With r2SCAN+rVV10, from the Fermi surface, we obtain for MgAg2Zn in Fm-3m a mean plasma frequency of 8.97 eV. Calculations on Li2MgGeS4 in I-4, tetragonal with r2SCAN yield a density of 2.37 g/cm³, an energy above competing phases of 2 meV/atom and a cohesive energy of 3.77 eV/atom. With r2SCAN, we obtain for chalcopyrite BeGeP2 a formation energy of -0.34 eV per atom. With phonons at Γ and the response to a field (r2SCAN), we obtain for B in Pnnm, orthorhombic a static permittivity, as AMSET was given it of 13.5 and a polar phonon's effective energy of 55 meV. With PBEsol, we obtain for Sc8C2N3 in C2/m a density of 3.75 g/cm³, an energy above competing phases of 130 meV/atom and a states at Fermi level of 0.96 per eV per atom. Calculations on the (20-23) surface of ScCrC2 in P6_3/mmc, hexagonal with r2SCAN yield a surface energy of 2.17 J/m². With r2SCAN, we obtain for EuTm2O4 in Pnma a formation energy of -3.73 eV per atom. Calculations on YPdIn in P-62m with r2SCAN yield a density of 7.89 g/cm³, an energy above competing phases of -44 meV/atom, a cohesive energy of 4.44 eV/atom and a states at Fermi level of 0.76 per eV per atom. Calculations on Mg4VO5 in C2/m with r2SCAN+U, with HSE06's ε∞ yield a highest vibration at Γ, with the longitudinal shift of 708 cm⁻¹ and a largest principal refractive index of 1.88. Calculations on antiperovskite Ca3SnO in Pm-3m, cubic with r2SCAN yield a lattice thermal conductivity in its best direction at 300 K by the Boltzmann equation in r2SCAN of 6.98 W/(m K) and a share of the lattice thermal conductivity in r2SCAN at 300 K that is left in grains of 50 nm of 66 %. Calculations on K2Zn3Se4 in Ibam, orthorhombic with r2SCAN yield an electronic permittivity by r2SCAN of 4.74. Calculations on ordered ZnSe0.8S0.2 in R3m, rhombohedral with HSE06 yield a calculated band gap of 2.37 eV. In experiments on ZnSe0.8S0.2 (P63mc), the band gap is 2.84 eV (nanostructure, UV-vis absorption edge). Calculations on KYGeS4 in P2_1, monoclinic with HSE06 yield a formation energy of -1.40 eV per atom. Calculations on In2AlAsSe3 in Cm, monoclinic with a learned potential, harmonic, on a structure that the potential relaxed and DFT didn't yield a lowest optical phonon at Γ (negative if imaginary) by a learned potential of 42 cm⁻¹, a highest phonon at Γ without the LO shift by a learned potential of 425 cm⁻¹, a lowest phonon among the waves that double the cell (negative if imaginary) by a learned potential of 32 cm⁻¹, a most imaginary phonon (negative, or 0 if there is none) by a learned potential of 0 cm⁻¹, a top of the phonon spectrum by a learned potential of 438 cm⁻¹ and a mean phonon frequency by a learned potential of 169 cm⁻¹. Calculations on Ba2PrInSe5 in Cmc2_1, orthorhombic with r2SCAN+rVV10, without spin-orbit coupling yield a mean electron effective mass of 0.26 electron masses. Calculations on RbPbIO6 in P6_322, hexagonal with r2SCAN with independent particles and HSE06's gap, where absorption reaches 1 per μm (remark: by direct transitions alone, 0.86 eV above the indirect gap) yield a photon energy at which absorption reaches 1 per μm of 4.02 eV.